formula & space group & experimental value & method & remark & result \\
\hline
Hf3TiO8 & P-1 & - & r²SCAN & - & r2SCAN phonon thermal conductivity in the a direction at 300 K from Boltzmann transport theory 4.38 W m⁻¹ K⁻¹; lattice thermal cond. κ_latt ∥ b (T = 300 K, r2SCAN, Boltzmann eq.) 4.44 W m⁻¹ K⁻¹; phonon thermal conductivity along the c axis at 300 K from r2SCAN Boltzmann transport calculations 4.81 W m⁻¹ K⁻¹; κ-weighted median phonon MFP (r2SCAN, BTE, 300 K) 21.6 nm; mean κ_lat at 300 K with no phonon–isotope scattering (r2SCAN phonon BTE) 4.55 W m⁻¹ K⁻¹; relative weight of four-phonon processes in the scattering of heat-conducting phonons at 300 K (r2SCAN Boltzmann transport) 9.0 % \\
ordered Mg₀.₂₅Zn₀.₇₅O & Cm & - & r²SCAN & - & r2SCAN phonon thermal conductivity in the a direction at 300 K from Boltzmann transport theory 26.60 W m⁻¹ K⁻¹; lattice thermal cond. κ_latt ∥ b (T = 300 K, r2SCAN, Boltzmann eq.) 31.82 W m⁻¹ K⁻¹; phonon thermal conductivity along the c axis at 300 K from r2SCAN Boltzmann transport calculations 26.27 W m⁻¹ K⁻¹; κ-weighted median phonon MFP (r2SCAN, BTE, 300 K) 117.2 nm; mean κ_lat at 300 K with no phonon–isotope scattering (r2SCAN phonon BTE) 30.45 W m⁻¹ K⁻¹; relative weight of four-phonon processes in the scattering of heat-conducting phonons at 300 K (r2SCAN Boltzmann transport) 8.5 % \\
scheelite-type BaWO4 & I41/a & thermal conductivity = 2.324 W/(m K) (single crystal, in the basal plane, 323.15 K, laser flash diffusivity with measured specific heat and density), thermal conductivity = 2.26 W/(m K) (along c, at 323 K, by the laser flash method, on a single crystal) & r²SCAN & - & r2SCAN phonon thermal conductivity in the a direction at 300 K from Boltzmann transport theory 2.64 W m⁻¹ K⁻¹; lattice thermal cond. κ_latt ∥ b (T = 300 K, r2SCAN, Boltzmann eq.) 2.64 W m⁻¹ K⁻¹; phonon thermal conductivity along the c axis at 300 K from r2SCAN Boltzmann transport calculations 2.23 W m⁻¹ K⁻¹; κ-weighted median phonon MFP (r2SCAN, BTE, 300 K) 20.4 nm; mean κ_lat at 300 K with no phonon–isotope scattering (r2SCAN phonon BTE) 2.51 W m⁻¹ K⁻¹; relative weight of four-phonon processes in the scattering of heat-conducting phonons at 300 K (r2SCAN Boltzmann transport) 9.0 % \\
Li2ZnSnSe4 & Pc & - & r2SCAN+rVV10 & - & r2SCAN phonon thermal conductivity in the a direction at 300 K from Boltzmann transport theory 5.28 W m⁻¹ K⁻¹; lattice thermal cond. κ_latt ∥ b (T = 300 K, r2SCAN, Boltzmann eq.) 4.60 W m⁻¹ K⁻¹; phonon thermal conductivity along the c axis at 300 K from r2SCAN Boltzmann transport calculations 4.83 W m⁻¹ K⁻¹; κ-weighted median phonon MFP (r2SCAN, BTE, 300 K) 92.5 nm; mean κ_lat at 300 K with no phonon–isotope scattering (r2SCAN phonon BTE) 4.86 W m⁻¹ K⁻¹; relative weight of four-phonon processes in the scattering of heat-conducting phonons at 300 K (r2SCAN Boltzmann transport) 15.2 % \\
La₄Bi₂O₉ & P1 & - & r²SCAN & - & r2SCAN phonon thermal conductivity in the a direction at 300 K from Boltzmann transport theory 1.31 W m⁻¹ K⁻¹; lattice thermal cond. κ_latt ∥ b (T = 300 K, r2SCAN, Boltzmann eq.) 1.44 W m⁻¹ K⁻¹; phonon thermal conductivity along the c axis at 300 K from r2SCAN Boltzmann transport calculations 1.13 W m⁻¹ K⁻¹; κ-weighted median phonon MFP (r2SCAN, BTE, 300 K) 21.5 nm; mean κ_lat at 300 K with no phonon–isotope scattering (r2SCAN phonon BTE) 1.29 W m⁻¹ K⁻¹; relative weight of four-phonon processes in the scattering of heat-conducting phonons at 300 K (r2SCAN Boltzmann transport) 16.4 % \\
Cd₂ZnTe₃ & Cc & - & r2SCAN+rVV10 & - & r2SCAN phonon thermal conductivity in the a direction at 300 K from Boltzmann transport theory 4.29 W m⁻¹ K⁻¹; lattice thermal cond. κ_latt ∥ b (T = 300 K, r2SCAN, Boltzmann eq.) 3.78 W m⁻¹ K⁻¹; phonon thermal conductivity along the c axis at 300 K from r2SCAN Boltzmann transport calculations 3.82 W m⁻¹ K⁻¹; κ-weighted median phonon MFP (r2SCAN, BTE, 300 K) 147.9 nm; mean κ_lat at 300 K with no phonon–isotope scattering (r2SCAN phonon BTE) 4.00 W m⁻¹ K⁻¹; relative weight of four-phonon processes in the scattering of heat-conducting phonons at 300 K (r2SCAN Boltzmann transport) 23.2 % \\
chalcopyrite magnesium silicon arsenide & - & - & r²SCAN & - & r2SCAN phonon thermal conductivity in the a direction at 300 K from Boltzmann transport theory 20.92 W m⁻¹ K⁻¹; lattice thermal cond. κ_latt ∥ b (T = 300 K, r2SCAN, Boltzmann eq.) 20.92 W m⁻¹ K⁻¹; phonon thermal conductivity along the c axis at 300 K from r2SCAN Boltzmann transport calculations 21.35 W m⁻¹ K⁻¹; κ-weighted median phonon MFP (r2SCAN, BTE, 300 K) 232.0 nm; mean κ_lat at 300 K with no phonon–isotope scattering (r2SCAN phonon BTE) 21.30 W m⁻¹ K⁻¹; relative weight of four-phonon processes in the scattering of heat-conducting phonons at 300 K (r2SCAN Boltzmann transport) 11.0 % \\
Ag₂B₂Te₃Se & C2 & - & r²SCAN & - & r2SCAN phonon thermal conductivity in the a direction at 300 K from Boltzmann transport theory 0.70 W m⁻¹ K⁻¹; lattice thermal cond. κ_latt ∥ b (T = 300 K, r2SCAN, Boltzmann eq.) 0.84 W m⁻¹ K⁻¹; phonon thermal conductivity along the c axis at 300 K from r2SCAN Boltzmann transport calculations 0.80 W m⁻¹ K⁻¹; κ-weighted median phonon MFP (r2SCAN, BTE, 300 K) 4.3 nm; mean κ_lat at 300 K with no phonon–isotope scattering (r2SCAN phonon BTE) 0.78 W m⁻¹ K⁻¹; relative weight of four-phonon processes in the scattering of heat-conducting phonons at 300 K (r2SCAN Boltzmann transport) 26.2 % \\
HgZn2Se3 & Cc & - & r²SCAN & - & r2SCAN phonon thermal conductivity in the a direction at 300 K from Boltzmann transport theory 1.67 W m⁻¹ K⁻¹; lattice thermal cond. κ_latt ∥ b (T = 300 K, r2SCAN, Boltzmann eq.) 1.36 W m⁻¹ K⁻¹; phonon thermal conductivity along the c axis at 300 K from r2SCAN Boltzmann transport calculations 1.76 W m⁻¹ K⁻¹; κ-weighted median phonon MFP (r2SCAN, BTE, 300 K) 55.7 nm; mean κ_lat at 300 K with no phonon–isotope scattering (r2SCAN phonon BTE) 1.60 W m⁻¹ K⁻¹; relative weight of four-phonon processes in the scattering of heat-conducting phonons at 300 K (r2SCAN Boltzmann transport) 23.5 % \\
chalcopyrite zinc germanium phosphide & I-42d & thermal conductivity = 35 W/(m K) (single crystal, in the basal plane), thermal conductivity = 36 W/(m K) (along c, 300 K) & r2SCAN+rVV10 & - & r2SCAN phonon thermal conductivity in the a direction at 300 K from Boltzmann transport theory 44.03 W m⁻¹ K⁻¹; lattice thermal cond. κ_latt ∥ b (T = 300 K, r2SCAN, Boltzmann eq.) 44.03 W m⁻¹ K⁻¹; phonon thermal conductivity along the c axis at 300 K from r2SCAN Boltzmann transport calculations 42.58 W m⁻¹ K⁻¹; κ-weighted median phonon MFP (r2SCAN, BTE, 300 K) 494.7 nm; mean κ_lat at 300 K with no phonon–isotope scattering (r2SCAN phonon BTE) 47.69 W m⁻¹ K⁻¹; relative weight of four-phonon processes in the scattering of heat-conducting phonons at 300 K (r2SCAN Boltzmann transport) 9.4 % \\
In₂GeTe & I-42d & - & r2SCAN+rVV10 & - & r2SCAN phonon thermal conductivity in the a direction at 300 K from Boltzmann transport theory 5.65 W m⁻¹ K⁻¹; lattice thermal cond. κ_latt ∥ b (T = 300 K, r2SCAN, Boltzmann eq.) 5.65 W m⁻¹ K⁻¹; phonon thermal conductivity along the c axis at 300 K from r2SCAN Boltzmann transport calculations 4.90 W m⁻¹ K⁻¹; κ-weighted median phonon MFP (r2SCAN, BTE, 300 K) 96.5 nm; mean κ_lat at 300 K with no phonon–isotope scattering (r2SCAN phonon BTE) 5.47 W m⁻¹ K⁻¹; relative weight of four-phonon processes in the scattering of heat-conducting phonons at 300 K (r2SCAN Boltzmann transport) 22.6 % \\
La₆WO₁₂ & R-3 & - & r²SCAN & - & r2SCAN phonon thermal conductivity in the a direction at 300 K from Boltzmann transport theory 3.25 W m⁻¹ K⁻¹; lattice thermal cond. κ_latt ∥ b (T = 300 K, r2SCAN, Boltzmann eq.) 3.25 W m⁻¹ K⁻¹; phonon thermal conductivity along the c axis at 300 K from r2SCAN Boltzmann transport calculations 3.99 W m⁻¹ K⁻¹; κ-weighted median phonon MFP (r2SCAN, BTE, 300 K) 30.8 nm; mean κ_lat at 300 K with no phonon–isotope scattering (r2SCAN phonon BTE) 3.50 W m⁻¹ K⁻¹; relative weight of four-phonon processes in the scattering of heat-conducting phonons at 300 K (r2SCAN Boltzmann transport) 5.5 % \\
Bi₂WO₆ (bismuth tungstate) & Pca2₁ & - & r²SCAN & - & r2SCAN phonon thermal conductivity in the a direction at 300 K from Boltzmann transport theory 2.29 W m⁻¹ K⁻¹; lattice thermal cond. κ_latt ∥ b (T = 300 K, r2SCAN, Boltzmann eq.) 1.21 W m⁻¹ K⁻¹; phonon thermal conductivity along the c axis at 300 K from r2SCAN Boltzmann transport calculations 2.42 W m⁻¹ K⁻¹; κ-weighted median phonon MFP (r2SCAN, BTE, 300 K) 3.1 nm; mean κ_lat at 300 K with no phonon–isotope scattering (r2SCAN phonon BTE) 1.98 W m⁻¹ K⁻¹; relative weight of four-phonon processes in the scattering of heat-conducting phonons at 300 K (r2SCAN Boltzmann transport) 11.2 % \\
BaSb₂O₆ (barium antimonate) & P-31m & - & r²SCAN & - & r2SCAN phonon thermal conductivity in the a direction at 300 K from Boltzmann transport theory 10.64 W m⁻¹ K⁻¹; lattice thermal cond. κ_latt ∥ b (T = 300 K, r2SCAN, Boltzmann eq.) 10.64 W m⁻¹ K⁻¹; phonon thermal conductivity along the c axis at 300 K from r2SCAN Boltzmann transport calculations 3.98 W m⁻¹ K⁻¹; κ-weighted median phonon MFP (r2SCAN, BTE, 300 K) 25.2 nm; mean κ_lat at 300 K with no phonon–isotope scattering (r2SCAN phonon BTE) 8.48 W m⁻¹ K⁻¹; relative weight of four-phonon processes in the scattering of heat-conducting phonons at 300 K (r2SCAN Boltzmann transport) 6.5 % \\
Ag₂CdSnTe₄ & I-42m & - & r2SCAN+rVV10 & - & r2SCAN phonon thermal conductivity in the a direction at 300 K from Boltzmann transport theory 1.00 W m⁻¹ K⁻¹; lattice thermal cond. κ_latt ∥ b (T = 300 K, r2SCAN, Boltzmann eq.) 1.00 W m⁻¹ K⁻¹; phonon thermal conductivity along the c axis at 300 K from r2SCAN Boltzmann transport calculations 0.83 W m⁻¹ K⁻¹; κ-weighted median phonon MFP (r2SCAN, BTE, 300 K) 18.2 nm; mean κ_lat at 300 K with no phonon–isotope scattering (r2SCAN phonon BTE) 0.95 W m⁻¹ K⁻¹; relative weight of four-phonon processes in the scattering of heat-conducting phonons at 300 K (r2SCAN Boltzmann transport) 35.7 % \\
LiSi₂N₃ & Cmc2₁ & - & r²SCAN & - & r2SCAN phonon thermal conductivity in the a direction at 300 K from Boltzmann transport theory 50.34 W m⁻¹ K⁻¹; lattice thermal cond. κ_latt ∥ b (T = 300 K, r2SCAN, Boltzmann eq.) 70.14 W m⁻¹ K⁻¹; phonon thermal conductivity along the c axis at 300 K from r2SCAN Boltzmann transport calculations 66.58 W m⁻¹ K⁻¹; κ-weighted median phonon MFP (r2SCAN, BTE, 300 K) 138.2 nm; mean κ_lat at 300 K with no phonon–isotope scattering (r2SCAN phonon BTE) 65.44 W m⁻¹ K⁻¹; relative weight of four-phonon processes in the scattering of heat-conducting phonons at 300 K (r2SCAN Boltzmann transport) 7.0 % \\
Cd2GeSiAs4 & I-4 & - & r²SCAN & - & r2SCAN phonon thermal conductivity in the a direction at 300 K from Boltzmann transport theory 7.21 W m⁻¹ K⁻¹; lattice thermal cond. κ_latt ∥ b (T = 300 K, r2SCAN, Boltzmann eq.) 7.21 W m⁻¹ K⁻¹; phonon thermal conductivity along the c axis at 300 K from r2SCAN Boltzmann transport calculations 6.66 W m⁻¹ K⁻¹; κ-weighted median phonon MFP (r2SCAN, BTE, 300 K) 247.0 nm; mean κ_lat at 300 K with no phonon–isotope scattering (r2SCAN phonon BTE) 7.12 W m⁻¹ K⁻¹; relative weight of four-phonon processes in the scattering of heat-conducting phonons at 300 K (r2SCAN Boltzmann transport) 13.0 % \\
ordered PbTe₀.₅Se₀.₅ & R-3m & PbTe0.5Se0.5 (alloy, Fm-3m): thermal conductivity = 0.88 W/(m K) (295 K, less the electrons' part) & r2SCAN+rVV10 & - & r2SCAN phonon thermal conductivity in the a direction at 300 K from Boltzmann transport theory 1.12 W m⁻¹ K⁻¹; lattice thermal cond. κ_latt ∥ b (T = 300 K, r2SCAN, Boltzmann eq.) 1.12 W m⁻¹ K⁻¹; phonon thermal conductivity along the c axis at 300 K from r2SCAN Boltzmann transport calculations 1.26 W m⁻¹ K⁻¹; κ-weighted median phonon MFP (r2SCAN, BTE, 300 K) 4.3 nm; mean κ_lat at 300 K with no phonon–isotope scattering (r2SCAN phonon BTE) 1.17 W m⁻¹ K⁻¹; relative weight of four-phonon processes in the scattering of heat-conducting phonons at 300 K (r2SCAN Boltzmann transport) 15.0 % \\
LiAlSe₂ (lithium aluminum selenide) & Pna2₁ & - & r²SCAN & - & r2SCAN phonon thermal conductivity in the a direction at 300 K from Boltzmann transport theory 9.05 W m⁻¹ K⁻¹; lattice thermal cond. κ_latt ∥ b (T = 300 K, r2SCAN, Boltzmann eq.) 8.56 W m⁻¹ K⁻¹; phonon thermal conductivity along the c axis at 300 K from r2SCAN Boltzmann transport calculations 9.85 W m⁻¹ K⁻¹; κ-weighted median phonon MFP (r2SCAN, BTE, 300 K) 163.3 nm; mean κ_lat at 300 K with no phonon–isotope scattering (r2SCAN phonon BTE) 9.57 W m⁻¹ K⁻¹; relative weight of four-phonon processes in the scattering of heat-conducting phonons at 300 K (r2SCAN Boltzmann transport) 11.0 % \\
NaPdF₃ & P-1 & - & r²SCAN & without scattering by spins & r2SCAN phonon thermal conductivity in the a direction at 300 K from Boltzmann transport theory 1.65 W m⁻¹ K⁻¹; lattice thermal cond. κ_latt ∥ b (T = 300 K, r2SCAN, Boltzmann eq.) 1.50 W m⁻¹ K⁻¹; phonon thermal conductivity along the c axis at 300 K from r2SCAN Boltzmann transport calculations 2.03 W m⁻¹ K⁻¹; mean κ_lat at 300 K with no phonon–isotope scattering (r2SCAN phonon BTE) 1.64 W m⁻¹ K⁻¹; κ_L along the highest-κ direction at 300 K (r2SCAN, BTE) 2.16 W m⁻¹ K⁻¹ \\
FeSi-type ruthenium monosilicide & - & - & r²SCAN & - & r2SCAN phonon thermal conductivity in the a direction at 300 K from Boltzmann transport theory 16.02 W m⁻¹ K⁻¹; lattice thermal cond. κ_latt ∥ b (T = 300 K, r2SCAN, Boltzmann eq.) 16.02 W m⁻¹ K⁻¹; phonon thermal conductivity along the c axis at 300 K from r2SCAN Boltzmann transport calculations 16.02 W m⁻¹ K⁻¹; κ-weighted median phonon MFP (r2SCAN, BTE, 300 K) 71.4 nm; mean κ_lat at 300 K with no phonon–isotope scattering (r2SCAN phonon BTE) 16.69 W m⁻¹ K⁻¹; relative weight of four-phonon processes in the scattering of heat-conducting phonons at 300 K (r2SCAN Boltzmann transport) 3.6 % \\
Ba3Lu4O9 & R3 & - & r²SCAN & - & r2SCAN phonon thermal conductivity in the a direction at 300 K from Boltzmann transport theory 1.51 W m⁻¹ K⁻¹; lattice thermal cond. κ_latt ∥ b (T = 300 K, r2SCAN, Boltzmann eq.) 1.51 W m⁻¹ K⁻¹; phonon thermal conductivity along the c axis at 300 K from r2SCAN Boltzmann transport calculations 1.62 W m⁻¹ K⁻¹; κ-weighted median phonon MFP (r2SCAN, BTE, 300 K) 6.3 nm; mean κ_lat at 300 K with no phonon–isotope scattering (r2SCAN phonon BTE) 1.55 W m⁻¹ K⁻¹; relative weight of four-phonon processes in the scattering of heat-conducting phonons at 300 K (r2SCAN Boltzmann transport) 8.5 % \\
hexagonal tungsten disilicide & P6₂22 & WSi2 (I4/mmm): thermal conductivity = 47.7 W/(m K) (293 K); WSi2 (tetragonal, I4/mmm): thermal conductivity = 48 W/(m K) & r²SCAN & - & r2SCAN phonon thermal conductivity in the a direction at 300 K from Boltzmann transport theory 12.61 W m⁻¹ K⁻¹; lattice thermal cond. κ_latt ∥ b (T = 300 K, r2SCAN, Boltzmann eq.) 12.61 W m⁻¹ K⁻¹; phonon thermal conductivity along the c axis at 300 K from r2SCAN Boltzmann transport calculations 17.89 W m⁻¹ K⁻¹; κ-weighted median phonon MFP (r2SCAN, BTE, 300 K) 72.6 nm; mean κ_lat at 300 K with no phonon–isotope scattering (r2SCAN phonon BTE) 14.61 W m⁻¹ K⁻¹; relative weight of four-phonon processes in the scattering of heat-conducting phonons at 300 K (r2SCAN Boltzmann transport) 2.0 % \\
zircon-type scandium phosphate & I4₁/amd & - & r²SCAN & - & r2SCAN phonon thermal conductivity in the a direction at 300 K from Boltzmann transport theory 14.24 W m⁻¹ K⁻¹; lattice thermal cond. κ_latt ∥ b (T = 300 K, r2SCAN, Boltzmann eq.) 14.24 W m⁻¹ K⁻¹; phonon thermal conductivity along the c axis at 300 K from r2SCAN Boltzmann transport calculations 21.86 W m⁻¹ K⁻¹; κ-weighted median phonon MFP (r2SCAN, BTE, 300 K) 28.6 nm; mean κ_lat at 300 K with no phonon–isotope scattering (r2SCAN phonon BTE) 16.81 W m⁻¹ K⁻¹; relative weight of four-phonon processes in the scattering of heat-conducting phonons at 300 K (r2SCAN Boltzmann transport) 7.2 % \\
MgGa2Se2S2 & R-3m & - & r2SCAN+rVV10 & - & r2SCAN phonon thermal conductivity in the a direction at 300 K from Boltzmann transport theory 18.73 W m⁻¹ K⁻¹; lattice thermal cond. κ_latt ∥ b (T = 300 K, r2SCAN, Boltzmann eq.) 18.73 W m⁻¹ K⁻¹; phonon thermal conductivity along the c axis at 300 K from r2SCAN Boltzmann transport calculations 2.38 W m⁻¹ K⁻¹; κ-weighted median phonon MFP (r2SCAN, BTE, 300 K) 76.9 nm; mean κ_lat at 300 K with no phonon–isotope scattering (r2SCAN phonon BTE) 13.85 W m⁻¹ K⁻¹; relative weight of four-phonon processes in the scattering of heat-conducting phonons at 300 K (r2SCAN Boltzmann transport) 7.8 % \\
Ba₂Ca(BO₃)₂ & C2/m & - & r²SCAN & - & r2SCAN phonon thermal conductivity in the a direction at 300 K from Boltzmann transport theory 3.22 W m⁻¹ K⁻¹; lattice thermal cond. κ_latt ∥ b (T = 300 K, r2SCAN, Boltzmann eq.) 2.44 W m⁻¹ K⁻¹; phonon thermal conductivity along the c axis at 300 K from r2SCAN Boltzmann transport calculations 2.24 W m⁻¹ K⁻¹; κ-weighted median phonon MFP (r2SCAN, BTE, 300 K) 17.2 nm; mean κ_lat at 300 K with no phonon–isotope scattering (r2SCAN phonon BTE) 2.67 W m⁻¹ K⁻¹; relative weight of four-phonon processes in the scattering of heat-conducting phonons at 300 K (r2SCAN Boltzmann transport) 12.9 % \\
K2CuP & Cmcm & - & r²SCAN & - & r2SCAN phonon thermal conductivity in the a direction at 300 K from Boltzmann transport theory 1.72 W m⁻¹ K⁻¹; lattice thermal cond. κ_latt ∥ b (T = 300 K, r2SCAN, Boltzmann eq.) 1.52 W m⁻¹ K⁻¹; phonon thermal conductivity along the c axis at 300 K from r2SCAN Boltzmann transport calculations 2.00 W m⁻¹ K⁻¹; κ-weighted median phonon MFP (r2SCAN, BTE, 300 K) 9.8 nm; mean κ_lat at 300 K with no phonon–isotope scattering (r2SCAN phonon BTE) 1.76 W m⁻¹ K⁻¹; relative weight of four-phonon processes in the scattering of heat-conducting phonons at 300 K (r2SCAN Boltzmann transport) 15.8 % \\
rock-salt magnesium selenide & - & - & r2SCAN+rVV10 & - & r2SCAN phonon thermal conductivity in the a direction at 300 K from Boltzmann transport theory 12.14 W m⁻¹ K⁻¹; lattice thermal cond. κ_latt ∥ b (T = 300 K, r2SCAN, Boltzmann eq.) 12.14 W m⁻¹ K⁻¹; phonon thermal conductivity along the c axis at 300 K from r2SCAN Boltzmann transport calculations 12.14 W m⁻¹ K⁻¹; κ-weighted median phonon MFP (r2SCAN, BTE, 300 K) 102.6 nm; mean κ_lat at 300 K with no phonon–isotope scattering (r2SCAN phonon BTE) 12.57 W m⁻¹ K⁻¹; relative weight of four-phonon processes in the scattering of heat-conducting phonons at 300 K (r2SCAN Boltzmann transport) 19.5 % \\
Cu₂CdSiSe₄ & Pmn2₁ & - & r2SCAN+rVV10 & - & r2SCAN phonon thermal conductivity in the a direction at 300 K from Boltzmann transport theory 3.06 W m⁻¹ K⁻¹; lattice thermal cond. κ_latt ∥ b (T = 300 K, r2SCAN, Boltzmann eq.) 2.14 W m⁻¹ K⁻¹; phonon thermal conductivity along the c axis at 300 K from r2SCAN Boltzmann transport calculations 3.13 W m⁻¹ K⁻¹; κ-weighted median phonon MFP (r2SCAN, BTE, 300 K) 132.1 nm; mean κ_lat at 300 K with no phonon–isotope scattering (r2SCAN phonon BTE) 2.80 W m⁻¹ K⁻¹; relative weight of four-phonon processes in the scattering of heat-conducting phonons at 300 K (r2SCAN Boltzmann transport) 16.1 % \\
MgNb₄O₁₀ & P1 & - & r²SCAN & - & r2SCAN phonon thermal conductivity in the a direction at 300 K from Boltzmann transport theory 6.36 W m⁻¹ K⁻¹; lattice thermal cond. κ_latt ∥ b (T = 300 K, r2SCAN, Boltzmann eq.) 6.65 W m⁻¹ K⁻¹; phonon thermal conductivity along the c axis at 300 K from r2SCAN Boltzmann transport calculations 5.31 W m⁻¹ K⁻¹; κ-weighted median phonon MFP (r2SCAN, BTE, 300 K) 47.1 nm; mean κ_lat at 300 K with no phonon–isotope scattering (r2SCAN phonon BTE) 6.06 W m⁻¹ K⁻¹; relative weight of four-phonon processes in the scattering of heat-conducting phonons at 300 K (r2SCAN Boltzmann transport) 4.0 % \\
LiGe₃SbTe₅ & R3m & - & r2SCAN+rVV10 & - & r2SCAN phonon thermal conductivity in the a direction at 300 K from Boltzmann transport theory 1.26 W m⁻¹ K⁻¹; lattice thermal cond. κ_latt ∥ b (T = 300 K, r2SCAN, Boltzmann eq.) 1.26 W m⁻¹ K⁻¹; phonon thermal conductivity along the c axis at 300 K from r2SCAN Boltzmann transport calculations 0.48 W m⁻¹ K⁻¹; κ-weighted median phonon MFP (r2SCAN, BTE, 300 K) 6.8 nm; mean κ_lat at 300 K with no phonon–isotope scattering (r2SCAN phonon BTE) 1.01 W m⁻¹ K⁻¹; relative weight of four-phonon processes in the scattering of heat-conducting phonons at 300 K (r2SCAN Boltzmann transport) 15.0 % \\
beta-zinc diphosphide & - & ZnP2 (P41212): thermal conductivity = 14 W/(m K) (single crystal, 300 K) & r²SCAN & - & r2SCAN phonon thermal conductivity in the a direction at 300 K from Boltzmann transport theory 17.90 W m⁻¹ K⁻¹; lattice thermal cond. κ_latt ∥ b (T = 300 K, r2SCAN, Boltzmann eq.) 17.19 W m⁻¹ K⁻¹; phonon thermal conductivity along the c axis at 300 K from r2SCAN Boltzmann transport calculations 20.43 W m⁻¹ K⁻¹; κ-weighted median phonon MFP (r2SCAN, BTE, 300 K) 359.4 nm; mean κ_lat at 300 K with no phonon–isotope scattering (r2SCAN phonon BTE) 19.00 W m⁻¹ K⁻¹; relative weight of four-phonon processes in the scattering of heat-conducting phonons at 300 K (r2SCAN Boltzmann transport) 5.0 % \\